{"formula": "In2B3Se3", "sg": "#2", "xc": "r²SCAN", "bulk modulus B0 [GPa]": 11}
{"formula": "PH4Br", "sg": "P4/nmm", "xc": "r2SCAN+rVV10", "bulk modulus B0 [GPa]": 21}
{"formula": "Lu5YN4", "sg": "#164", "xc": "r²SCAN", "bulk modulus B0 [GPa]": 113}
{"formula": "PaTcGe", "sg": "#62", "xc": "r²SCAN", "bulk modulus B0 [GPa]": 141}
{"formula": "2H-VS2", "xc": "r2SCAN+rVV10", "bulk modulus B0 [GPa]": 49}
{"formula": "PtHfO4", "sg": "P2/c", "xc": "r²SCAN", "bulk modulus B0 [GPa]": 223}
{"formula": "Li4In7AlGe4Sb4", "sg": "#156", "xc": "r2SCAN+rVV10", "bulk modulus B0 [GPa]": 49}
{"formula": "ilmenite-type TiSnO3", "lab value": "bulk modulus = 23 GPa (synchrotron powder diffraction in a diamond anvil cell to 19 GPa)", "xc": "r²SCAN", "bulk modulus B0 [GPa]": 32}
{"formula": "Pd12P2H5", "sg": "P4mm", "xc": "r²SCAN", "bulk modulus B0 [GPa]": 170}
{"formula": "RbAu3SnSi2Te6", "sg": "#143", "xc": "r2SCAN+rVV10", "bulk modulus B0 [GPa]": 24}
{"formula": "Lu3Mn5O14", "sg": "#166", "xc": "r2SCAN+U", "bulk modulus B0 [GPa]": 212}
{"formula": "rhombohedral GeSe", "sg": "R3m", "lab value": "GeSe (Pnma): bulk modulus = 37.9 GPa", "xc": "r2SCAN+rVV10", "bulk modulus B0 [GPa]": 39}
{"formula": "Sc3ZnH4", "sg": "#123", "xc": "r²SCAN", "bulk modulus B0 [GPa]": 92}
{"formula": "LuBeCrO4", "sg": "#62", "xc": "r²SCAN", "bulk modulus B0 [GPa]": 193}
{"formula": "K2PdTe", "sg": "#63", "xc": "r2SCAN+rVV10", "bulk modulus B0 [GPa]": 25}
{"formula": "Sr2CaPbSe4", "sg": "#123", "xc": "r2SCAN+rVV10", "bulk modulus B0 [GPa]": 50}
{"formula": "La2BeO4", "sg": "#62", "xc": "r²SCAN", "bulk modulus B0 [GPa]": 100}
{"formula": "HgCd2BeTe4", "sg": "#115", "xc": "r2SCAN+rVV10", "bulk modulus B0 [GPa]": 46}
{"formula": "GaVO3", "sg": "#2", "xc": "r2SCAN+U", "bulk modulus B0 [GPa]": 176}
{"formula": "Zr7MnCo12CuSn7", "sg": "F-43m", "xc": "GGA-PBEsol", "bulk modulus B0 [GPa]": 159}
{"formula": "BiZr3Te2", "sg": "#189", "xc": "r²SCAN", "bulk modulus B0 [GPa]": 95}
{"formula": "SrHfS2", "sg": "P63/mmc", "xc": "r²SCAN", "bulk modulus B0 [GPa]": 93}
{"formula": "Sr2BiI", "sg": "Fd-3m", "xc": "r2SCAN+rVV10", "bulk modulus B0 [GPa]": 25}
{"formula": "Mg2InN", "sg": "#164", "xc": "GGA-PBEsol", "bulk modulus B0 [GPa]": 65}